First-principles data

| Compound | Symmetry | System | Theory | Remark | Result | lab value |
|---|---|---|---|---|---|---|
| ScSiS$_{3}$ | #148 | - | DFT (r2SCAN) | - | D$_{calc}$ 2.54 g/cc; energy above the lowest-energy combination of other phases 46 meV per atom; cohesive energy 4.91 eV atom⁻¹ | - |
| Cs$_{4}$SnO$_{4}$ | #14 | - | DFT (r2SCAN) | - | volume 26.1 Å3/atom | volume = 25.88 Å³/atom (diffraction) |
| CsAsTe(211) surface | #114 | - | r2SCAN+rVV10 | perhaps lowered by a distortion | surface formation energy 0.26 J/m^2 | - |
| Ag$_{3}$In$_{2}$O$_{4}$ | #166 | - | DFT (r2SCAN) | - | E$_{form}$ -1.06 eV atom⁻¹ | - |
| Cs$_{5}$Na$_{4}$Bi | #83 | wavelength: 555, thickness: 200 | r2SCAN+rVV10 | - | polarization contrast in reflectance at 555 nm 16 points | - |
| La2CuO4 | Cmce | - | r2SCAN+U | - | rigidity modulus 65 GPa; Young's modulus of elasticity 169 GPa | shear modulus = 62.92 GPa (ceramic, corrected to zero porosity), Young's modulus = 161.1 GPa (ceramic, corrected to zero porosity) |
| Rb$_{2}$LiGaF$_{6}$(111) surface | #225 | - | DFT (r2SCAN) | - | valence band maximum below the vacuum level 7.10 eV | - |
| InAlO3 | C2/m | - | DFT (r2SCAN) | - | net magnetic moment μ 0.00 μ_B/atom | - |